DFT results

At the PBE+D3(BJ) level, NbW2MoSe8 (space group Pmm2) (remark: doubtful: the average over energy may be far from the value at the Fermi level itself, and can even change the other way) shows a DOS near E<sub>F</sub> (about ±0.4 eV) of 0.264 states/eV per atom.
According to CHGNet 0.3.0 (machine-learned potential), C16 Zr2Ni (space group I4/mcm) has a volume per atom of 18.6 Å^3/atom. In experiments on it, the volume is 18.47 Å³/atom (diffraction).